Calculated properties

| formula | space group | system | theory | remark | result | experiment |
|---|---|---|---|---|---|---|
| RuW2N3 | Cm, no. 8 | - | mBEEF | - | mean density of states in a window of roughly ±0.2 eV centred on EF 0.289 states/eV per atom | - |
| BaIr2Sb2 | I4/mmm | - | DFT (PBEsol) | - | bulk modulus 76 GPa | - |
| ZnHg3Te4 | R3m, no. 160 | - | DFT (PBEsol) | - | formation enthalpy -0.19 eV/atom | - |
| In5NAs4 | R3m, no. 160 | - | AM05 | - | theoretical energy band gap 0.00 eV | - |
| InAlSe2Te | Cm, no. 8 | (001) biaxial strain, ε = +0.8% | r2SCAN+D3(BJ) | - | lattice parameter a 6.976 angstrom; lattice parameter b 3.890 angstrom; cell parameter along the c axis 9.693 angstrom; theoretical density 5.396 g/cm^3; ⟨dNN⟩ 2.609 angstrom; shortest Te nearest-neighbour distance 2.810 angstrom | - |
| PbCd3Se2S2 | C2, no. 5 | - | DFT-LDA | - | V/N 26.7 Å³ per atom | - |
| TaNi | P21/m, no. 11 | - | PET-OMat-S (machine-learned potential) | - | formation enthalpy -0.19 eV/atom | - |
| LaSi2TaO8 | I-4, no. 82 | - | HSE06+BSE | doubtful | exciton binding energy (lowest direct state) 0.693 eV; lowest bright exciton energy 4.077 eV; BSE refractive index at 589 nm 2.162 | - |
| alpha-Si3N4 | - | under +6.75% shear between [0001] and [11-20] | evGW@r2SCAN | - | theoretical energy band gap 6.63 eV | unstrained Si3N4 (P31c): optical gap 5.6 eV (powder, diffuse reflectance edge) |
| AcKSe2 | R-3m, no. 166 | (0001) biaxial strain, ε = -3% | HSE06+BSE | - | exciton binding energy (lowest direct state) 0.460 eV; lowest bright exciton energy 2.916 eV; BSE refractive index at 589 nm 2.538 | - |
| beta-Ga2O3 | C2/m | -2.4% biaxial strain in the (100) plane | DFT (PBEsol) | without LO-TO splitting | top zone-centre optical mode 757 cm^-1 | unstrained Ga2O3 (beta, monoclinic, C2/m): highest zone-centre phonon 767.3 cm⁻¹ (293 K, polarized micro-Raman) |
| Y2WN4 | Fddd, no. 70 | - | r2SCAN meta-GGA | - | theoretical density 6.649 g/cm^3; ⟨dNN⟩ 1.992 angstrom; lattice parameter a 6.502 angstrom; lattice parameter b 10.35 angstrom; cell parameter along the c axis 12.40 angstrom; average distance from the Y site to its 6 nearest neighbors 2.419 angstrom | - |
| Hf3Se2 | I4/mmm | +1% uniaxial strain along [110] | HSE06+D3(BJ) | - | mean density of states in a window of roughly ±0.2 eV centred on EF 0.262 states/eV per atom; strain energy 1.916 meV/atom; uniaxial stress (tension positive) 3.027 GPa | - |
| GaAl3AsSb3 | Amm2, no. 38 | - | r2SCAN+D3(BJ) | - | theoretical energy band gap 0.19 eV | - |
| In4AsP3 | Cm | - | PET-OMat-S (machine-learned potential) | - | arithmetic mean of the Voigt and Reuss shear moduli 29.43 GPa; aggregate Young's modulus Y (VRH) 74.84 GPa; largest normal-mode wavenumber at the simulation cell's Brillouin-zone center 302.4 cm^-1; mixing energy relative to InP and InAs in the P63mc structure 5.779 meV/atom; Poisson's ratio from the Hill-averaged bulk and shear moduli 0.271; estimated Vickers hardness (empirical correlation) 4.444 GPa | - |
| WZ AlAs | - | -1.2% [0001] uniaxial strain | DFT (PBEsol) | - | V/N 22.8 Å³ per atom | unstrained AlAs (F-43m): volume 22.67 Å³/atom (diffraction) |
| HfMo3C2N2 | P-3m1, no. 164 | - | optB88-vdW | - | mean density of states in a window of roughly ±0.2 eV centred on EF 0.252 states/eV per atom | - |
| CdI2-type SnSe2 | - | under +4.5% shear between [11-20] and [1-100] | r2SCAN+D3(BJ) | - | theoretical direct band gap 1.468 eV | unstrained SnSe2 (CdI2 type, P-3m1): smallest direct gap 1.97 eV (single crystal, 77 K, allowed direct transitions, optical absorption edge) |
| Zr2AgCu | P4mm, no. 99 | - | HSE06 hybrid DFT | - | theoretical energy band gap 0.00 eV | - |
| TaNb2MoP4 | P3m1, no. 156 | - | optB86b-vdW | - | V/N 15.5 Å³ per atom | - |
| HfNiBi | F-43m, no. 216 | (110) biaxial strain, ε = +1.5% | HSE06 hybrid DFT | without LO-TO splitting | top zone-centre optical mode 188 cm^-1 | - |
| Ta2Mo | Fmmm, no. 69 | - | HSE06 hybrid DFT | doubtful: it includes the strain energy of another functional's geometry | formation enthalpy -0.08 eV/atom | - |
| CuGePTe | R3m, no. 160 | - | v2-sregTM | - | mean density of states in a window of roughly ±0.2 eV centred on EF 0.313 states/eV per atom; average Fermi velocity 4.202 10⁵ m/s | - |
| K2CsOBr | P4/mmm, no. 123 | - | DFT (PBEsol) | doubtful | cell parameter along the c axis 5.764 angstrom; average distance from the Cs site to its 2 nearest neighbors 2.882 angstrom | - |
| Hf2TaS3Te3 | P3m1, no. 156 | - | EV93 | - | mean density of states in a window of roughly ±0.2 eV centred on EF 0.464 states/eV per atom | - |
| SrAlInSnO6 | R3 | -2% biaxial strain in the (11-20) plane | r2SCAN meta-GGA | without LO-TO splitting | top zone-centre optical mode 625 cm^-1 | - |
| CsLiSnBr4Cl2 | C2 | -1% biaxial strain in the (001) plane | DFT (PBEsol) | - | V/N 34.4 Å³ per atom | - |
| Sr2CuAl | R3m | on the lattice of Sr2PtAl | DFT (PBEsol) | - | wavenumber of the lowest-lying optical phonon at the Brillouin zone centre (negative if imaginary) 68.56 cm^-1 | - |
| BaSnF4 | P4/mmm, no. 123 | - | DFT (PBEsol) | - | C13 52.26 GPa; C33 107.7 GPa; C44 19.00 GPa; Poisson's ratio from the Hill-averaged bulk and shear moduli 0.353; vL (polycrystal) 4.408 km s⁻¹; speed of sound (shear waves, polycrystal) 2.103 km s⁻¹ | - |
| orthorhombic CsPbBr3 | Pnma, no. 62 | -1.6% [010] uniaxial strain | r2SCAN meta-GGA | without LO-TO splitting | top zone-centre optical mode 148 cm^-1 | - |
| 27R-SiC | - | (0001) biaxial strain, ε = +0.8% | LAK | - | theoretical energy band gap 2.83 eV | unstrained SiC (6H, P63mc): band gap 3.0 eV (298 K) |
| Pb3Sn2SeTe4 | R-3m, no. 166 | +1.6% (11-20) biaxial strain, out-of-plane dimension fixed | r2SCAN meta-GGA | - | strain energy 5.337 meV/atom; ⟨σ∥⟩ (tension positive) 1.570 GPa | - |